With PBEsol+D3(BJ), we obtain for RbZnLuBr6 in P312, trigonal an energy of formation of -1.73 eV per atom.
Calculations on Cs4Na2Li2TeSe3 in Fmm2, orthorhombic with HSE06 yield a theoretical band gap of 3.05 eV.
Calculations on MgCd3S2Se2 in R3m, rhombohedral with SG4 yield a lowest optical phonon at the zone centre (negative if imaginary) of 28.75 cm⁻¹.
Calculations on BaSr2Mn2O8 in R3m, rhombohedral with r²SCAN (remark: doubtful) yield a hole mass (harmonic mean over directions) of 2.595 m_e.
With PBEsol, we obtain for Li2Sr2PSb in P-6m2, hexagonal an elastic Debye temperature of 325.3 K.
With OFR2, we obtain for CuYIn in P63/mmc, hexagonal a volume of 21.0 Å³ per atom.
With r²SCAN, we obtain for Ga2SiTe in I-42d (-1% uniaxial strain along [001]) a lowest optical phonon at the zone centre (negative if imaginary) of 64.63 cm⁻¹.
With r2SCAN+rVV10, we obtain for Co4Ti3Mn in Im-3m, cubic an energy of formation of -0.42 eV per atom.
Calculations on AuGaS2 in R-3m, rhombohedral with LDA yield a volume of 19.5 Å³ per atom.
With PBEsol, we obtain for MgHg2ZnS4 in I-42m, tetragonal (remark: doubtful) a mean electronic relative permittivity of 7.299 and a long-wavelength refractive index (mean over directions) of 2.702.
With PBEsol, we obtain for ordered In2.5Ga0.5S4 in I-4, tetragonal (under an applied pressure of 6 GPa) (remark: without LO-TO splitting) a top optical phonon of 319 cm⁻¹.
With SCAN, we obtain for Ga4CN2O in I-42m an energy of formation of -0.65 eV per atom.
Calculations on TaVMoRu in P4mm, tetragonal (biaxial ε_∥ = +1.5%, (100) plane) with r2SCAN-L yield a theoretical band gap of 0.00 eV.
Calculations on Cs2MgPbSe4 in I-42m, tetragonal with HSE06 (remark: without LO-TO splitting) yield a top optical phonon of 270 cm⁻¹.
With r²SCAN, we obtain for ordered Hg0.75Zn0.25S in Amm2, orthorhombic (under an applied pressure of 2 GPa) a lattice constant a of 4.028 Å, a lattice constant b of 8.126 Å, a lattice constant c of 11.51 Å, a density of 7.011 g/cm³, a mean distance to the nearest neighbour of 2.429 Å and a mean distance from the S site to its 4 nearest neighbours of 2.486 Å.
Calculations on MgCu2Ga in P4/mmm with AM05 yield a lowest optical phonon at the zone centre (negative if imaginary) of 90.43 cm⁻¹.
Calculations on CsH2PO3S in Cm, monoclinic with TPSS yield a mean electron mass of 0.45 electron masses.
With BLYP, we obtain for Pd6CuAu2Zn3 in Cmmm (at 20 GPa) a theoretical band gap of 0.00 eV.
Calculations on AlBP2 in Pmc21 with PET-OMat-S (machine-learned potential) yield an energy of mixing from BP and AlP in the P63mc structure of 203.3 meV/atom.
Calculations on MgCd4Te5 in I-4 with PET-OMat-S (machine-learned potential) yield an elastic constant C44 of 17.82 GPa, a highest zone-centre vibration of the computed cell of 231.7 cm⁻¹, a Poisson's ratio (Hill average) of 0.339, a longitudinal speed of sound in a polycrystal of 3.165 km/s, a transverse speed of sound in a polycrystal of 1.561 km/s and an elastic Debye temperature of 158.1 K.
Calculations on Zn5Se2Te3 in I-4m2 with PET-OMAD-S (machine-learned potential) yield a lowest optical phonon at the zone centre (negative if imaginary) of 43.71 cm⁻¹.
With PBEsol, we obtain for AgAlS2 in P3m1, trigonal a static permittivity of 20.2.
With HSE06+D3(BJ), we obtain for Sc2B in P-3m1, trigonal a density of states within about 0.2 eV of the Fermi level of 0.560 states/eV per atom and a mean Fermi velocity of 3.449 10⁵ m/s.
With PBE0+SOC, we obtain for beta′-MoO3 in P21/c, monoclinic (sheared by +6.75% between the [010] and [001] axes) a theoretical smallest direct gap of 3.641 eV. When MoO3 (orthorhombic alpha-MoO3, Pnma) is measured, the smallest direct gap is 3.2 eV (nanostructure, diffuse reflectance spectroscopy).